Experimentally, Rb2ZrF6 (P-3m1) has a volume of 17.60 Å³/atom (diffraction). We ran r²SCAN+D3 on Rb₂ZrF₆ (P-3m1, no. 164) and found that its volume is 17 Å³ per atom.

Experiment gives PbTiO3 (P4mm) a volume of 12.67 Å³/atom (158 K, diffraction). We ran PBE0 on tetragonal PbTiO₃ and found that its volume is 14 Å³ per atom.

Experimentally, EuF2 (Fm-3m) has a volume of 16.23 Å³/atom (diffraction). We ran vdW-DF-cx on EuF2 (Fm-3m) and found that its volume is 16 Å³ per atom.

Experiment gives VCl3 (R-3) a volume of 22.62 Å³/atom (diffraction). When VCl₃ (R-3, no. 148) is calculated with MS2, the volume is 25 Å³ per atom.

We ran GGA-PBEsol on Sr2ZnSn2OS6 (P-421m) and found that its volume is 24 Å³ per atom.

Experiment gives YbCl2 (Pbca) a volume of 25.61 Å³/atom (diffraction). We ran LAK on YbCl₂ (Pbca, no. 61) and found that its volume is 25 Å³ per atom.

Experiment gives RuP2 (Pnnm) a volume of 14.42 Å³/atom (diffraction). We ran optB86b-vdW on marcasite-type RuP₂ and found that its volume is 15 Å³ per atom.

In experiments on Fe2Mo3O8 (P63mc), the volume is 11.20 Å³/atom (diffraction). When Fe₂Mo₃O₈ (P6₃mc, no. 186) is calculated with BLYP, the volume is 12 Å³ per atom.

Experimentally, AgBiP2S6 (P-1) has a volume of 21.67 Å³/atom (293 K, diffraction). We ran r²SCANh on AgBiP₂S₆ (P-1, no. 2) and found that its volume is 23 Å³ per atom.

In experiments on Ni2B (I4/mcm), the volume is 8.82 Å³/atom (diffraction). When Ni₂B (I4/mcm, no. 140) is calculated with r²SCAN, the volume is 9 Å³ per atom.

We ran PBE+D3 on NbMn2 (P63/mmc) and found that its volume is 13 Å³ per atom.

We ran r²SCAN+rVV10 on La₃Ni (Pnma, no. 62) and found that its volume is 29 Å³ per atom.

When Zr₅Ge₃ (P6₃/mcm, no. 193) is calculated with PET-MAD (a learned potential that was trained on r²SCAN), at its own relaxed structure and not DFT's, the volume is 20 Å³ per atom.

Experiment gives BaZrO3 (Pm-3m) a volume of 14.73 Å³/atom (diffraction). We ran MACE-MPA-0 (a learned potential that was trained on PBE), at its own relaxed structure and not DFT's on cubic BaZrO₃ and found that its volume is 15 Å³ per atom.

In experiments on CrC6O6 (Pnma), the volume is 14.88 Å³/atom (11 K, diffraction). We ran GGA-PBEsol on CrC₆O₆ (Pnma, no. 62) and found that its volume is 18 Å³ per atom.

Experimentally, ScIr2 (Fd-3m) has a volume of 16.53 Å³/atom (diffraction). When C15 ScIr₂ (Fd-3m, no. 227) is calculated with revPBE, the volume is 17 Å³ per atom.

We ran GGA-PBE on chalcopyrite CdSnAs₂ and found that its volume is 29 Å³ per atom.

In the lab, SbI3 (R-3) shows a volume of 42.20 Å³/atom (diffraction). When rhombohedral SbI3 (R-3) is calculated with optB86b-vdW, the volume is 41 Å³ per atom.

As measured, PrAlO3 (R-3c) has a volume of 10.78 Å³/atom (diffraction). We ran SCAN on rhombohedral perovskite PrAlO₃ and found that its volume is 11 Å³ per atom.

We ran vdW-DF3-opt2 on Ti₂Ag (I4/mmm, no. 139) and found that its volume is 17 Å³ per atom.

As measured, MnSO4 (Cmcm) has a volume of 12.09 Å³/atom (diffraction). When MnSO₄ (Cmcm, no. 63) is calculated with GGA-PBE, the volume is 13 Å³ per atom.

In the lab, Mg (P63/mmc) shows a volume of 23.24 Å³/atom (diffraction). We ran vdW-DF-cx on hcp Mg (P63/mmc) and found that its volume is 23 Å³ per atom.

In the lab, Cs2AgInCl6 (Fm-3m) shows a volume of 28.68 Å³/atom (213 K, diffraction). When Cs2AgInCl6 double perovskite (Fm-3m) is calculated with HSE, the volume is 30 Å³ per atom.

As measured, BaNd2ZnO5 (I4/mcm) has a volume of 14.72 Å³/atom (diffraction). When BaNd₂ZnO₅ (I4/mcm, no. 140) is calculated with PBE0, the volume is 15 Å³ per atom.